WC predicts that a Hf_Zr center (13-fold site) in In3MoZr4 (space group P4/mmm) (1 in 16) has a DOS within ~0.4 eV of EF of 0.661 states/eV per atom.
PBEsol0 gives Na3MoO3F3 (space group R3) a volume per atom of 13.0 Å³/atom. In the lab, it shows a volume of 13.31 Å³/atom (diffraction).
MS-B86bl predicts that a Cu_Al center in Al3Fe2Si (space group Fd-3m) (1 in 12) (remark: doubtful: it includes the strain energy of another functional's geometry) has a substitutional energy of 0.47 eV.
EAM (force field) gives Cu5NiPt2 (space group R3m) a lowest zone-center optical phonon frequency (negative if imaginary) of 30.46 cm⁻¹.
HSE06 predicts that Li3Cs2At5 (space group C2/m) has a cell length a of 17.27 Å, a lattice parameter b of 4.862 Å, a c lattice constant of 11.33 Å, a theoretical density of 5.158 g cm⁻³, an average nearest-neighbor distance of 3.087 Å and a conventional-cell β of 115.2 deg.
HISS gives Sn substituting for Sb (next to 3 Pt) in Ba2PtCuSb2 (space group P-6m2) (1 in 8) a DOS within ~0.4 eV of EF of 0.280 states/eV per atom.
HISS gives Ru3TiP2 (space group Pmc21) a DOS within ~0.4 eV of EF of 0.129 states/eV per atom.
BEEF-vdW predicts that the (11-20) face of CoRuTa2Si2 (space group R-3m) (7.8 Å film) has an E_vac − EF of 4.65 eV.
PBEsol predicts that a Co_Al center in AlFe2Mn (space group I4/mmm) (1 in 8) (remark: doubtful: the moment doesn't fit the electron count, so bands are partly filled on this k-mesh) has a net spin magnetisation per cell of 4.175 μ_B and a largest atomic spin magnetic moment of 2.191 μ_B.
HSE06 gives Si substituting for C in CsAgC2 (space group P42/mmc) (1 in 16) (remark: doubtful: it includes the strain energy of another functional's geometry) a substitutional energy of 2.04 eV.
r2SCAN+SOC predicts that an As_Si center in FeSi (space group Pm-3m) (1 in 16) has a substitutional energy of 2.53 eV.
SCAN+rVV10 gives the (10-11) face of Ba2SeH2 (space group P-3m1) (17.3 Å film) an EA of 0.67 eV.